Calculated properties

DFT-HSE06 predicts that the point defect Ga_{Mg} in wolframite-type MgMoO4 (1 in every 4 substituted) has a calculated largest eigenvalue gap in the neighborhood of the Fermi level of 2.669 eV, a calculated occupied-unoccupied gap of 0.796 eV, a net μ_spin per cell of 1 μ_B and a highest spin magnetic moment among all atomic sites of 0.718 μ_B. In experiments on undoped MgMoO4 (C2/m), the band gap is 4.97 eV (single crystal, optical absorption edge).

r2SCANh gives Pd substituting for Y in YVO4 (space group I41/amd) (1 in 8) a calculated largest eigenvalue gap in the neighborhood of the Fermi level of 2.249 eV, a calculated occupied-unoccupied gap of 2.249 eV, a net μ_spin per cell of 1 μ_B and a highest spin magnetic moment among all atomic sites of 0.615 μ_B. Measurements on undoped YVO4 (I41/amd) find a band gap of 3.8 eV.

WC predicts that a neutral I vacancy (next to 2 Ag) in BaAgI3 (space group C2/m) (30-atom cell) (remark: doubtful: the moment doesn't fit the electron count, so bands are partly filled on this k-mesh) has a calculated largest eigenvalue gap in the neighborhood of the Fermi level of 2.220 eV and a calculated occupied-unoccupied gap of 0.000 eV.

mBEEF predicts that I substituting for S (site 3 of 3) in hexagonal Ga2S3 (space group P61) (1 in 18) has a calculated largest eigenvalue gap in the neighborhood of the Fermi level of 1.633 eV and a calculated occupied-unoccupied gap of 0.000 eV. In experiments on undoped Ga2S3 (α), the band gap is 3.42 eV (77 K, transmission and reflectivity).